GGA-PBEsol gives WMoGeSi3 (space group P4mm) (biaxially strained by +0.75% in the (001) plane) a V/N of 13.9 Å3/atom.

HSE gives Ba2PtAl (space group R3m) a V/N of 38.9 Å3/atom.

PET-OMat-S (machine-learned potential) predicts that MnCd2 (space group P4/mmm) (remark: not the ground state) has a V/N of 22.4 Å3/atom.

PET-MAD-S 1.6 (machine-learned potential) predicts that TiPt3Zn2 (space group P4/mmm) has a V/N of 14.6 Å3/atom.

SG4 predicts that Hg7Al (space group Fm-3m) has a V/N of 22.1 Å3/atom.

r2SCAN+SOC predicts that BaZnSb2 (space group P4/nmm) (+1.6% biaxial strain in the (001) plane) has a V/N of 30.9 Å3/atom.

PBEsol+U gives KLaTi2O6 (space group Fm-3m) a V/N of 12.0 Å3/atom.

r2SCAN+rVV10 predicts that FeAsO4 (space group I41/a) (6 GPa) has a V/N of 9.4 Å3/atom. In experiments on FeAsO4 (P21/c) at ambient pressure, the volume is 12.36 Å³/atom (diffraction).

PET-OMAD-S (machine-learned potential) gives Na2GeI4 (space group I4/mmm) a V/N of 38.3 Å3/atom.

GGA-PBEsol gives Sr2MnNbO6 (space group Fm-3m) (remark: doubtful) a V/N of 11.7 Å3/atom.

GGA-PBEsol predicts that CdZr3C2 (space group P63/mmc) has a V/N of 16.1 Å3/atom.

r²SCAN gives ordered Mg0.5Cd0.5O (space group P4/nmm) a V/N of 11.4 Å3/atom.

r²SCAN predicts that La4IrSeS2 (space group P2/m) (-2.4% uniaxial deformation along [001]) has a V/N of 26.7 Å3/atom.

GGA-PBEsol predicts that In3Ga2P4As (space group I-4m2) (1.5 GPa) has a V/N of 23.2 Å3/atom.

r²SCAN predicts that In2Ag2Sn3 (space group I4/mmm) has a V/N of 23.7 Å3/atom.

MACE-MPA-0 (machine-learned potential) predicts that SrPdCuAsSb (space group P4/nmm) has a V/N of 21.6 Å3/atom.

r²SCAN predicts that CoMgIn3 (space group Pm-3m) has a V/N of 23.8 Å3/atom.

r2SCAN+SOC predicts that Lu3Si7 (space group Cmmm) has a V/N of 17.4 Å3/atom.

r²SCAN gives HgZn4S3Se2 (space group Imm2) (-1.2% biaxial strain in the (100) plane) a V/N of 21.7 Å3/atom.

HSE gives ordered Ta0.5Nb0.5As (space group Imm2) (biaxially strained by -2.4% in the (001) plane) a V/N of 16.8 Å3/atom.

r2SCAN+rVV10 gives C12H11Cl3CoN6 (space group P-1) (0.5 GPa) a V/N of 11.2 Å3/atom. When C12H11Cl3CoN6 (P-1) at ambient pressure is measured, the volume is 11.87 Å³/atom (100 K, diffraction).

r2SCAN+D3(BJ) gives Pt3S2Se2Te2 (space group P3m1) a V/N of 21.1 Å3/atom.

r2SCAN-L gives MgTaRh2 (space group Fm-3m) a V/N of 15.4 Å3/atom.

HSE predicts that CsAlS2 (space group C2/c) has a V/N of 31.9 Å3/atom.